Simulation summary

r²SCAN gives GaRuMo6 (space group Pm-3, #200) a volume per atom of 15 A^3/atom.

r²SCAN+U gives ScV2O6 (space group Cm) a volume per atom of 11 A^3/atom.

r²SCAN predicts that Sr2Cs3F7 (space group I4/mmm, #139) has a volume per atom of 23 A^3/atom.

r²SCAN+D4 gives Bi3SbS6 (space group P21/m, #11) a volume per atom of 26 A^3/atom.

r²SCAN gives MgKAsO4 (space group P21, #4) a volume per atom of 16 A^3/atom.

r²SCAN+U gives VTi2O4 (space group C2/m, #12) a volume per atom of 11 A^3/atom.

r²SCAN predicts that Al2Ru3B2 (space group Cmmm, #65) has a volume per atom of 11 A^3/atom.

HSE predicts that hcp Hf (space group P63/mmc, #194) has a volume per atom of 23 A^3/atom. In experiments on it, the volume is 22.38 Å³/atom (diffraction).

r²SCAN gives Li3N (space group P6/mmm, #191) a volume per atom of 11 A^3/atom. When it is measured, the volume is 11.36 Å³/atom (diffraction).

r²SCAN+rVV10 gives Zr2PS2 (space group R-3m, #166) a volume per atom of 21 A^3/atom.

HSE06+D3 predicts that InO2H (space group Pmn21, #31) has a volume per atom of 10 A^3/atom. Experimentally, it has a volume of 9.80 Å³/atom (diffraction).

r²SCAN+rVV10 predicts that 1T-CoTe2 has a volume per atom of 22 A^3/atom. In the lab, CoTe2 (Pnnm) shows a volume of 21.60 Å³/atom (diffraction).

r²SCAN predicts that Nd4Mg3Co2 (space group P2/m) has a volume per atom of 26 A^3/atom.

HSE predicts that Cs2SiS3 (space group C2/m, #12) has a volume per atom of 34 A^3/atom.

r²SCAN predicts that AlCu2Pd5 (space group Pbam, #55) has a volume per atom of 14 A^3/atom.

r²SCAN+rVV10 gives VCa2O3 (space group P-3m1, #164) a volume per atom of 12 A^3/atom.